compound, symmetry, system, theory, result, experiment
BaTe2, #140, (112) facet, DFT-r2SCAN, surface energy per unit area 0.38 J/m², -
Cu2CdGeTe3S, #8, -, r2SCAN+rVV10, modulus of elasticity in shear 24 GPa; Young's modulus 63 GPa, -
LaGaSn, P3m1, -, r2SCAN+rVV10, formation energy -0.83 eV/atom, -
Co3Al2B2, #65, (111) facet, DFT-r2SCAN, surface energy per unit area 1.77 J/m², -
Ba8Y4CuW3O24, #139, -, r2SCAN+U, volume per atom 15.0 Å³/atom, -
stannite Cu2ZnSiTe4, -, -, r2SCAN+rVV10, volumetric mass density 5.80 g/cm3; E_hull (compound itself excluded from the hull) 11 meV/atom; atomization energy per atom 3.30 eV/atom, "density 5.77 g/cm³ (stannite, 300 K, X-ray)"
Sc3S4, I4/mmm, -, DFT-r2SCAN, modulus of elasticity in shear 60 GPa; Young's modulus 148 GPa, -
Li7W5O16, #1, -, "r2SCAN+U with independent particles and r2SCAN+U's gap, where absorption reaches 1 per μm", photon energy at which the absorption coefficient reaches 1 μm⁻¹ 1.72 eV, -
ZrTi3, P6/mmm, -, DFT-r2SCAN, volume per atom 19.0 Å³/atom, -
SrAgGe2, Pnma, -, DFT-r2SCAN, B0 58 GPa, -
CdInSbTe, #160, -, DFT-r2SCAN, calculated bandgap 0.46 eV, -
LaRh2GeP, P4/nmm, -, DFT-r2SCAN, calculated bandgap 0.00 eV, -
Be2SeS, #115, -, DFT-r2SCAN, formation energy -1.06 eV/atom, -
Sr4BiNTe, P4/nmm, "temperature: 600, bands: hse06, carriers: holes, doping: 19", "strained cells' levels (r2SCAN, without spin-orbit coupling)", hole deformation potential 1.3 eV, -
PdAu4, #12, -, DFT-r2SCAN, volume per atom 17.1 Å³/atom, -
Sc7Ir2S2, #44, -, DFT-r2SCAN, intermediate principal plasma energy normalized to the largest 0.38; fraction of incident solar radiation absorbed by a flat surface 51 %; luminous transmittance in daylight (200 nm film) 0.00 %; −ε′/ε″ (555 nm) 0.00; R at 555 nm 41 %; reflectance difference between polarizations at 555 nm 9 points, -
Y2MnFeO6, P21/c, (010) surface, DFT-r2SCAN, surface energy per unit area 1.18 J/m², -
TlBaIO6, #149, -, DFT-HSE06, volume per atom 16.7 Å³/atom, -
PbBi6O12, #148, -, DFT-HSE06, calculated bandgap 0.00 eV, -
YRe2SiC, Pnma, -, DFT-PBEsol, modulus of elasticity in shear 92 GPa; Young's modulus 242 GPa, -
LaSc2O4, Cmcm, -, DFT-r2SCAN, volume per atom 12.7 Å³/atom, -
cubic Laves phase MgZn2, -, -, DFT-r2SCAN, B0 74 GPa, "MgZn2 (P63/mmc): bulk modulus 60.2 GPa (single crystal, Hill average of measured single-crystal elastic constants)"
HfNb2C3, #164, -, linear response in r2SCAN, electron-phonon coupling constant λ (r2SCAN) 0.68, -
chalcopyrite MgGeP2, -, "temperature: 300, bands: hse06, carriers: holes, doping: 19", r2SCAN's bands fitted to HSE06's (with spin-orbit coupling), bandgap of the input band structure (HSE06 with SOC) 2.11 eV, -